Calculated properties

Q: What does optB88-vdW give for In2Ga5AlP8 [P3m1, #156] (remark: doubtful: it includes the strain energy of another functional's geometry)?
A: The formation enthalpy is -0.38 eV/atom.

Task: estimate the OFR2 result for VSnS2Se2 [Pm] (at 6 GPa).
Answer: density of states within about 0.2 eV of the Fermi energy 0.527 states/eV per atom, spin polarization near EF 62.25 % and maximum atom-resolved spin moment 1.181 μ_B

Task: estimate the r2SCAN+rVV10 result for Fe3Zn [R-3m, #166].
Answer: density of states within about 0.4 eV of the Fermi energy 0.682 states/eV per atom, spin polarization near EF -68.80 % and maximum atom-resolved spin moment 2.716 μ_B

Measurements on unstrained SiO2 (amorphous, fused quartz) find a thermal conductivity of 1.38 W/(m K) (300 K). Measurements on unstrained SiO2 (quartz, P3121) find a thermal conductivity of 10 W/(m K) (single crystal, along c, 300 K).
Q: What does DFT (PBEsol) give for beta-cristobalite silicon dioxide [I-42d, #122] (uniaxial [110] strain of -2%) (remark: doubtful: two programs disagree under PBEsol)?
A: The lattice thermal conductivity (κxx + κyy + κzz)/3 at 300 K is 10.63 W/(m K), the c-axis κ_lat at 300 K is 10.14 W/(m K) and the lattice thermal conductivity (κxx + κyy + κzz)/3 at 300 K with one isotope per element is 10.64 W/(m K).

In the lab, InSb (F-43m) shows a thermal conductivity of 17.5 W/(m K) (polycrystal, 300 K, less the electrons' part).
Task: estimate the PET-OMAD-S (machine-learned potential) result for indium(III) antimonide.
Answer: lattice thermal conductivity (κxx + κyy + κzz)/3 at 300 K 13.87 W/(m K) and lattice thermal conductivity (κxx + κyy + κzz)/3 at 300 K with one isotope per element 13.95 W/(m K)

Q: What does OFR2 give for HfSnPtS6 [P3m1]?
A: The harmonic average of the effective mass of holes over crystal directions is 1.426 m_0.

Q: What does DFT (PBEsol) give for LaAuCo2 [R3m, #160]?
A: The elastic stiffness constant C12 is 71.02 GPa, the elastic stiffness constant C13 is 77.13 GPa, the elastic stiffness constant C33 is 131.5 GPa, the elastic stiffness constant C44 is 25.43 GPa, the maximum atom-resolved spin moment is 1.488 μ_B and the νH is 0.352.

Q: What does r2SCAN meta-GGA give for ZrTaNb [P3m1, #156]?
A: The volume per atom is 19.5 Å^3/atom.

Q: What does HISS+SOC give for BiSbSeTe2 [R-3m, #166] (remark: doubtful: the gap is so narrow that the bands may be crossed or inverted)?
A: The calculated E_gap is 0.10 eV.

In experiments on unstrained InSe (P-6m2), the band gap is 1.31 eV (4 K, near-band-edge photoluminescence peak).
Q: What does r2SCANh give for epsilon-indium monoselenide (ε_biax = -1.2% in the (0001) plane)?
A: The calculated minimum vertical band gap is 1.541 eV.

Q: What does r2SCAN+rVV10 give for TiSTe [P63mc, #186]?
A: The formation enthalpy is -1.23 eV/atom.

Q: What does MACE-MPA-0 (machine-learned potential) give for Ba2Y2O5 [C2/m, #12]?
A: The min. optical phonon freq. at Γ (imag. as negative) is 80.46 cm⁻¹.

Q: What does r2SCAN+SOC give for TaNb3 [Cmcm] (on the lattice of TaW3)?
A: The density of states within about 0.2 eV of the Fermi energy is 1.240 states/eV per atom.

Task: estimate the PET-OMat-S+D3(BJ) (machine-learned potential) result for ZnIn2GeO6 [R-3, #148] (remark: without LO-TO splitting).
Answer: highest-frequency Γ mode without LO–TO splitting 653 cm⁻¹

Q: What does r2SCAN meta-GGA give for K2RuO2F [P-3m1]?
A: The density ρ is 4.555 g/cm3, the mean distance to the closest neighbouring atom is 2.328 angstrom, the a is 3.271 angstrom, the c-axis length is 9.060 angstrom and the ⟨dNN⟩ (Ru site, 6-fold coordination) is 2.103 angstrom.

Q: What does HSE12s give for Mn2AlGe [I4mm, #107] (using the Mn2GaGe cell parameters) (remark: doubtful: it relaxed to a cell whose proportions differ from the given one's by over 8%)?
A: The calculated E_gap is 0.00 eV.